DFT results

formula & symmetry & system & functional & result & experiment \\
\hline
TiPN$_{3}$ & Cc & - & DFT-r2SCAN & d$_{h}$ 4.9 pC/N; highest piezoelectric charge constant in shear 10.5 pC/N; maximum thickness-shear electromechanical coupling coefficient k² 4.3 % & - \\
Li$_{3}$NbSe$_{4}$ & Pmn2$_{1}$ & - & r2SCAN+rVV10 & volume per atom 24.8 Å³ per atom & - \\
CsK$_{2}$As$_{7}$P$_{4}$ & P1 & - & DFT-r2SCAN & crystal density 3.20 g/cc; decomposition energy ΔE$_{d}$ (compound minus competing phases) 43 meV atom⁻¹; E$_{coh}$ 2.91 eV/atom & - \\
SrMgSn & Pnma & - & r2SCAN+rVV10 & volume per atom 29.2 Å³ per atom & volume = 29.35 Å³/atom (diffraction) \\
GeF$_{2}$ & P2$_{1}$2$_{1}$2$_{1}$ & - & DFT-HSE06 & calculated smallest valence-to-conduction band separation at the same k-point 5.60 eV & - \\
Th3N4 & R-3m & - & DFT-r2SCAN & enthalpy of formation -1.84 eV/atom & formation enthalpy = -309.5 kcal/mol (298 K) \\
Tl2Bi & P-62m & - & isotropic Eliashberg theory in r2SCAN & superconducting transition temperature from isotropic Eliashberg theory 2.8 K & - \\
LaIr3Be2 & P6/mmm & - & DFT-r2SCAN & magnetic moment 0.00 μB/atom & - \\
AgSCN & C2/m & - & r2SCAN+D4 & volume per atom 19.6 Å³ per atom & AgSCN (C2/c): volume = 17.71 Å³/atom (diffraction) \\
Li2AgSb & F-43m & - & DFT-HSE06 & enthalpy of formation -0.53 eV/atom & - \\
CaBe$_{2}$As$_{2}$ & P-3m1 & temperature: 300, grain: 50, mass of: Be, mass: 69.7 & Boltzmann equation in r2SCAN+rVV10, with Be's mass set to 69.7 & κ$_{l}$,avg (300 K, BTE, r2SCAN, mass of one element modified) 8.32 W m⁻¹ K⁻¹; maximum directional κ$_{L}$ at 300 K from the r2SCAN phonon Boltzmann transport equation with one element's mass modified 9.79 W m⁻¹ K⁻¹; lowest directional κ$_{L}$ at 300 K (r2SCAN, phonon BTE, mass of one element altered) 5.38 W m⁻¹ K⁻¹; κ$_{L}$,max/κ$_{L}$,min at 300 K (r²SCAN, BTE, mass of one element modified) 1.82; direction-averaged κ$_{L}$ at 300 K without isotope scattering (r2SCAN phonon BTE, modified atomic mass for one element) 8.35 W m⁻¹ K⁻¹; average frequency-normalised phonon broadening at 300 K from Boltzmann transport in r2SCAN with a modified mass for one element 0.9 % & - \\
BiTaO$_{4}$ & P2/c & - & DFT-r2SCAN & volume per atom 13.3 Å³ per atom & BiTaO4 (Pnna): volume = 13.72 Å³/atom (diffraction) \\
RbZnAlP$_{2}$ & P6$_{3}$mc & temperature: 300 & Boltzmann equation in PET-MAD, on a structure that the potential relaxed and DFT didn't & wave-like tunneling fraction of κ$_{L}$ at 300 K from the Boltzmann transport equation with a machine learning potential 1 %; four-phonon scattering fraction for heat-carrying phonons at 300 K (BTE, MLIP) 9 %; MFP below which phonons contribute 50% of κ$_{lat}$ at 300 K (ML potential, BTE) 19.4 nm & - \\
PdPtGe$_{2}$Se$_{2}$ & P2$_{1}$ & - & r2SCAN+rVV10 & crystal density 9.08 g/cc; decomposition energy ΔE$_{d}$ (compound minus competing phases) 1 meV atom⁻¹; E$_{coh}$ 4.55 eV/atom & - \\
LiBaSn$_{3}$ & Cmcm & - & DFT-r2SCAN & volume per atom 29.0 Å³ per atom & - \\
TlLaO$_{2}$ & R-3m & - & DFT-r2SCAN & calculated smallest valence-to-conduction band separation at the same k-point 2.26 eV & - \\